Calculated properties

We ran HSE06 on LaYSbBi in R3m (+1% uniaxial strain along [11-20]) and found that its volume is 33.1 Å³ per atom. When Tl₅CuO₂Te in P4/mmm, no. 123 is calculated with r2SCAN, the volume is 28.4 Å³ per atom. We ran GFN1-xTB (tight binding) on Sn8Ge7Si in P3m1 (+0.5% biaxial strain in the (11-20) plane) and found that its volume is 28.6 Å³ per atom. When ordered Si₀.₅Ge₀.₁Sn₀.₄ in R3m, no. 160 is calculated with LDA, the volume is 25.6 Å³ per atom. We ran PET-OMAD-S (machine-learned potential) on AgZn₅ in P-62m, no. 189 and found that its volume is 14.2 Å³ per atom. When ZnAs₂F₁₂ in P-1, no. 2 (under 6 GPa pressure) is calculated with r2SCAN+D3(BJ), the volume is 10.4 Å³ per atom. We ran PET-MAD-S 1.6 (machine-learned potential) on BaSnCl₄ in P4/mmm, no. 123 and found that its volume is 30.0 Å³ per atom. We ran r2SCAN on BaPd4O8 in R-3m and found that its volume is 16.0 Å³ per atom. We ran r2SCAN on Fe₇Sn₇F₃₄ in C2/m, no. 12 (remark: not the ground state) and found that its volume is 14.2 Å³ per atom. When ordered Mg₀.₂₅Cd₀.₂₅Hg₀.₅Se in P4mm, no. 99 is calculated with r2SCAN, the volume is 23.0 Å³ per atom. We ran vdW-DF-C09 on Ti₆IrBi in Pm-3, no. 200 (under 3 GPa pressure) and found that its volume is 16.2 Å³ per atom. We ran WC on Sr₃Zn₄Si₂ in C2/m, no. 12 (under 1.5 GPa pressure) and found that its volume is 22.7 Å³ per atom. We ran MACE-MPA-0 (machine-learned potential) on Sn₂SiSe₃S in Cm, no. 8 (Cm-ordered, unlike-pair fraction 33%) and found that its volume is 30.8 Å³ per atom. When NbW₂ in Fd-3m, no. 227 is calculated with PBEsol, the volume is 17.2 Å³ per atom. When NbRh (P4/mmm) is measured, the volume is 15.38 Å³/atom (diffraction). We ran HSEsol on NbRh in Pmma, no. 51 and found that its volume is 15.1 Å³ per atom. When NiSeO₃ in Pnma, no. 62 (-4.5% (001) biaxial strain) is calculated with MACE-MPA-0 (machine-learned potential) (remark: not the ground state), the volume is 10.9 Å³ per atom.